Calculated properties

compound, symmetry, system, lab value, method, result
cubic Lu3TlC, "Pm-3m, no. 221", in the La3TlC lattice, -, PET-OMAD-S (machine-learned potential), softest optical mode frequency at q = 0 (negative if unstable) 25.53 cm-1
wurtzite-stannite Cu2CdSiSe4, -, under uniaxial strain of +1% in the [010] direction, -, DFT (PBEsol), softest optical mode frequency at q = 0 (negative if unstable) 39.33 cm-1
monoclinic Sn2Te5, "C2/m, no. 12", -, -, r2SCAN+SOC, computed VBM–CBM gap 0.62 eV
tetragonal SrTiO3, I4/mcm, -1% uniaxial strain along [100], "unstrained SrTiO3 (Pm-3m): refractive index 2.49 (average index); unstrained SrTiO3 (perovskite, Pm-3m): electronic permittivity 5.2", r2SCAN+D3(BJ), "orientationally averaged electronic relative permittivity εr,∞ 5.645; mean long-wavelength refractive index 2.376"
tetragonal TiPt2Cu, "I4/mmm, no. 139", -, -, EAM (force field), softest optical mode frequency at q = 0 (negative if unstable) 108.2 cm-1
rhombohedral PtAl4, "R-3m, no. 166", -, -, hybrid DFT (HSE06), bulk modulus 107 GPa
hexagonal Mg3Ru, "P63/mmc, no. 194", -, -, PBEsol+SOC, computed VBM–CBM gap 0.00 eV
ICl3, P-1, -, "volume 29.24 Å³/atom (123 K, diffraction)", rVV10, mean atomic volume 29.8 Å^3/atom
monoclinic HfO2, P21/c, -, band gap 5.8 eV (monoclinic), DD-PBE0, computed VBM–CBM gap 5.98 eV
cubic BaZrO3, -, under uniaxial strain of +1% in the [001] direction, -, DFT (r2SCAN), strain energy 1.268 meV atom⁻¹; uniaxial stress σ (positive in tension) 2.691 GPa
full-Heusler TiRu2Al, -, -, -, DFT (r2SCAN), ρ_calc 8.297 g/cc; average nearest-neighbor distance 2.621 angstrom; lattice parameter a 6.053 angstrom; mean bond length between the Ti site and its 8 nearest neighbours 2.621 angstrom
monoclinic Mg2Ge2PSb3, "C2, no. 5", -, -, DFT (r2SCAN), formation enthalpy -0.18 eV atom⁻¹